Simulation summary

Formula; Space group; Case; Functional; Remark; Result; lab value
Cs2PbCl2At2; I4/mmm; -; B3LYP; -; theoretical minimum direct band gap 3.518 eV; -
ordered Ga0.6Al0.4As0.6P0.4; Cm; -; DFT (r2SCAN); -; theoretical minimum direct band gap 1.825 eV; -
BaCaW2O8; I-4m2; -; hybrid DFT (HSE06); -; theoretical minimum direct band gap 6.178 eV; -
CsLiNiF6; P312; -; DD-RSH-CAM; -; theoretical minimum direct band gap 8.531 eV; -
CaLaNO; R3m; -; DFT-PBEsol; -; theoretical minimum direct band gap 1.687 eV; -
CaGeAs2O8; C2/m; -; DFT (r2SCAN); -; theoretical minimum direct band gap 3.697 eV; -
Cs2PbCl5Br; I4mm; -; rMGGAC; -; theoretical minimum direct band gap 1.885 eV; -
ordered W0.5Mo0.5Se2; Cm; pressure: 4 GPa; HISS; -; theoretical minimum direct band gap 1.831 eV; W0.5Mo0.5Se2 (alloy, P63/mmc) at ambient pressure: smallest direct gap 1.56 eV (optical absorption at room temperature)
Ba2CaCdC4O12; Pm; -; hybrid DFT (HSE06); -; theoretical minimum direct band gap 5.654 eV; -
AgCuBi2S2Te2; C2; -; DFT-PBEsol; doubtful: the gap is so narrow that the bands may be crossed or inverted; theoretical minimum direct band gap 0.248 eV; -
LiCuHfBr6; R3; [1-100], [0001] shear strain component = +0.75%; DD-PBE0; -; theoretical minimum direct band gap 4.200 eV; -
alpha-cristobalite SiO2; P41212; (110) biaxial strain, ε = +2%; BEEF-vdW; -; theoretical minimum direct band gap 5.473 eV; unstrained SiO2 (P42/mnm): optical gap 8.75 eV (single crystal, 290 K, optical absorption threshold)
In2S3; C2/m; cell parameters taken from Sn2S3; r2SCAN+rVV10; -; theoretical minimum direct band gap 1.391 eV; unstrained In2S3 (β, I41/amd): smallest direct gap 2.03 eV (300 K, optical)
β-Mg2Si; -; (110) biaxial strain, ε = -1.5%; hybrid DFT (HSE06); -; "theoretical minimum direct band gap 2.587 eV; elastic strain energy 4.292 meV per atom; mean biaxial stress (tension positive) -2.221 GPa"; unstrained Mg2Si (Fm-3m): smallest direct gap 2.17 eV (roughly, at 77 K, by reflectivity)
ordered In0.5Al0.5BP2; Pmm2; -; evGW@r2SCAN; -; theoretical minimum direct band gap 1.395 eV; -
Cd2La2CuAgP4; Cm; -; hybrid DFT (HSE06); -; theoretical minimum direct band gap 0.839 eV; -
InGaAl2N4; C2/m; at 5 GPa; AM05; -; theoretical minimum direct band gap 2.297 eV; -
InGa2N3; P3m1; (0001) biaxial strain, ε = -1.2%; ωB97X; -; theoretical minimum direct band gap 6.312 eV; -
CsBrF2; Pnnm; -; GW (G0W0@HSE06); -; theoretical minimum direct band gap 8.194 eV; -
ordered Cd0.5Hg0.5S0.5Te0.5; Pmm2; (001) biaxial strain, ε = -0.8%; PBEsol0; doubtful: the run may have ended in a false, metastable or unconverged electronic or spin state; theoretical minimum direct band gap 0.211 eV; -
wurtzite-kesterite Cu2ZnSiS4; -; (001) biaxial strain, ε∥ = +1.5%, ε⊥ = 0; BEEF-vdW; -; theoretical minimum direct band gap 1.687 eV; unstrained Cu2ZnSiS4 (wurtz-stannite, Pmn21): smallest direct gap 3.32 eV (300 K)
ordered Cu2ZnSiSe2.5S1.5; P1; -; hybrid DFT (HSE06); -; theoretical minimum direct band gap 2.098 eV; -
ordered Ga0.5Al0.5Sb; R3m; -; HSE12s; -; theoretical minimum direct band gap 1.015 eV; -
ordered Ga0.5Al0.5P0.5Sb0.5; P-4m2; pressure: 1.5 GPa; hybrid DFT (HSE06); -; theoretical minimum direct band gap 1.057 eV; -
rhombohedral MoS2; -; [1-100], [0001] shear strain component = +2.4%; HSE06+D3; -; "theoretical minimum direct band gap 2.283 eV; elastic strain energy 0.469 meV per atom; tangential stress 0.356 GPa"; -
Rb2NaRhF6; Fm-3m; -; hybrid DFT (HSE06); -; theoretical minimum direct band gap 4.516 eV; -
full-Heusler ZrRu2Sn; -; (001) biaxial strain, ε = +0.5%; hybrid DFT (HSE06); doubtful; theoretical minimum direct band gap 0.475 eV; -
zinc-blende CdSe; F-43m; under uniaxial strain of -0.8% in the [111] direction; hybrid DFT (HSE06); -; theoretical minimum direct band gap 1.484 eV; unstrained CdSe (sphalerite, F-43m): band gap 1.7 eV (300 K, direct)
SrNiF6; R-3; -; hybrid DFT (HSE06); -; theoretical minimum direct band gap 4.414 eV; -
CsLiS; P-6m2; cell parameters taken from CsLiSe; hybrid DFT (HSE06); -; theoretical minimum direct band gap 3.246 eV; -
Bi2InO4F; C2/m; -; hybrid DFT (HSE06); -; theoretical minimum direct band gap 3.471 eV; -
SrV2O6; C2/m; (010) biaxial strain, ε∥ = +2.4%, ε⊥ = 0; r2SCAN0; -; theoretical minimum direct band gap 5.352 eV; -